SOGGA run on MgHgZn8Se6Te4 (C2) finished: heat of formation = -0.50 eV per atom
GLLB-SC run on arsenopyrite-type iridium pernitride, uniaxially strained by +1% along [010] finished: hole effective mass mh* harmonically averaged over directions = 0.420 m_0
DFT (PBEsol) run on face-centered cubic lithium finished: theoretical density = 0.575 g/cc, average nearest-neighbour interatomic distance = 3.049 Å, lattice parameter a = 4.312 Å, shortest Li nearest-neighbor distance = 3.049 Å [observed: density = 0.5445 g/cm³ (ccp, 78 K), a = 4.388 Å (γ, fcc, cold worked, below -201 C)]
r2SCAN meta-GGA run on hexagonal GeReTa (P-62m, hexagonal) finished: cell volume per atom = 15.4 Å3/atom
HSE12s run on tetragonal CoFeNi4Pt4 (P4mm, tetragonal) finished: calculated VBM–CBM gap = 0.00 eV
r2SCAN meta-GGA run on tetragonal N5Ta4 (I4/m, tetragonal) finished: heat of formation = -1.28 eV per atom
rev-vdW-DF2 run on orthorhombic tellurium dioxide (Ima2, orthorhombic) finished: cell volume per atom = 16.2 Å3/atom [observed: TeO2 (P41212): volume = 14.66 Å³/atom (diffraction)]
WC run on CdGa4Sb4S (R3m) finished: heat of formation = -0.21 eV per atom